Simulation summary

## Zn2SiO4-III (Pnma)
HSE06 hybrid DFT results
average volume per atom: 12.6 Å³/atom
observed: Zn2SiO4 (R-3): volume = 12.46 Å³/atom (diffraction)

## PbIn2O4 (Pnma, #62)
r2SCAN+rVV10 results
net spin moment: 0.00 μB/atom

## iron(II) thiocyanate (C2/m, #12)
r2SCAN+rVV10 results
incompressibility: 26 GPa

## alumina (C2/c, #15)
HSE06 hybrid DFT results
calculated E_g: 6.38 eV
observed: Al2O3 (α (sapphire), R-3c): band gap = 8.8 eV

## WPd2 (Immm)
r2SCAN meta-GGA results
average volume per atom: 14.8 Å³/atom

## Fe9Ge2As (P63/mmc, #194)
r2SCAN meta-GGA results
ρ_calc: 8.06 g cm⁻³
decomposition energy ΔE_d (compound minus competing phases): 43 meV atom⁻¹
energy of cohesion: 4.42 eV per atom
DOS at the Fermi level: 0.53 per eV per atom

## LiSr5GdMg5O12 (P21, #4)
r2SCAN meta-GGA results
remark: the magnetic order is undecided
maximum atomic magnetic moment μ_max: 6.87 Bohr magnetons
saturation magnetisation μ_0M_s: 0.26 T
energy gain of the FM state over the most stable alternative spin configuration: 0.0 meV per magnetic atom

## Y3Au4Zn2 (Amm2, #38), neutral zinc vacancy
r2SCAN meta-GGA results
net moment change per monovacancy (ΔM_vac): 0.00 Bohr magnetons

## MgAs2O6 (P-31m, #162)
HSE06 hybrid DFT results
calculated E_g: 5.46 eV

## NaLiCdGeS4 (Pc, #7)
HSE06+D3 results
E_f: -0.94 eV per atom

## MgInF3 (Pm-3m)
HSE06 hybrid DFT results
calculated E_g: 3.65 eV

## CaCu6HgW8O32 (C2, #5)
r2SCAN+U results
average volume per atom: 11.4 Å³/atom

## NiPd4Al (Cmmm, #65)
r2SCAN meta-GGA results
average volume per atom: 13.9 Å³/atom

## Li31Zr16N31 (P3m1, #156)
r2SCAN meta-GGA results
net spin moment: 0.00 μB/atom

## LiAcMgN2 (P2/m)
r2SCAN meta-GGA results
incompressibility: 101 GPa

## Cu3S4 (P63/m, #176)
r2SCAN meta-GGA results
E_f: 0.04 eV per atom

## RbRhS2 (R-3m, #166), (0001) face
r2SCAN+rVV10 results
E_surf: 0.66 J/m²

## beryllium selenide (R3m, #160)
r2SCAN meta-GGA results
incompressibility: 79 GPa
observed: BeSe (zincblende, F-43m): bulk modulus = 92 GPa

## HfZnP2 (P3m1, #156), (01-13) face
r2SCAN meta-GGA results
E_surf: 0.89 J/m²

## RbTa9C9 (P4/mmm, #123)
r2SCAN meta-GGA results
modulus of rigidity: 98 GPa
Young's modulus (Y): 253 GPa

## Ca2SnTe3 (P-3m1), (01-12) surface
r2SCAN+rVV10 results
E_surf: 0.40 J/m²

## β-ferric oxide
HSE06 hybrid DFT results
calculated E_g^dir: 3.10 eV
ρ_calc: 5.13 g cm⁻³
decomposition energy ΔE_d (compound minus competing phases): 39 meV atom⁻¹
observed: Fe2O3 (corundum, R-3c): smallest direct gap = 2.58 eV (photoelectrochemical spectral response); Fe2O3 (hematite, R-3c): density = 5.26 g/cm³ (from specific gravity)

## Li2CuAl (Pmmm)
DFT (PBEsol) results
ρ_calc: 3.19 g cm⁻³
decomposition energy ΔE_d (compound minus competing phases): 52 meV atom⁻¹
DOS at the Fermi level: 0.35 per eV per atom

## Mg2TiSnO6 (R-3)
HSE06 hybrid DFT results
calculated E_g^dir: 5.33 eV
calculated band gap including spin-orbit coupling: 5.28 eV

## NaYSnO4 (Pnma, #62), (112) face
r2SCAN meta-GGA results
ΔE_ads of undissociated H2 at the r²SCAN level: -0.22 eV

## dibarium trisilicate (P21/c, #14)
r2SCAN+U, at the ground state's structure results
estimated E_C − E_5d(Ce³⁺): 1.01 eV

## Sr2MgMoO6 (I4/m)
r2SCAN+U results
average volume per atom: 12.3 Å³/atom
observed: Sr2MgMoO6 (P-1): volume = 12.29 Å³/atom (diffraction)

## Ba3Mg2 (R-3)
r2SCAN meta-GGA results
maximum atomic magnetic moment μ_max: 0.13 Bohr magnetons
saturation magnetisation μ_0M_s: 0.01 T
modulus of the electron spin polarization P(E_F): 17 %

## Lu2CdSe4 (Pnma, #62), neutral selenium vacancy
r2SCAN+rVV10 results
net moment change per monovacancy (ΔM_vac): 0.00 Bohr magnetons

## zinc germanium nitride (I-42d, #122)
r2SCAN meta-GGA results
average volume per atom: 11.4 Å³/atom
observed: ZnGeN2 (Pna21): volume = 11.40 Å³/atom (diffraction)

## Pd16B3 (C2/c, #15), (001) face
r2SCAN meta-GGA results
remark: on the Pd4B side of (001), C next to Pd, O to B, at a higher saddle than the lowest, with the bond at 1.74 Å
r2SCAN saddle-point energy for CO2 dissociation: 0.62 eV

## Ba16AgHf3O24 (P-1, #2)
r2SCAN0 results
remark: the magnetic order is undecided
net spin moment: 0.02 μB/atom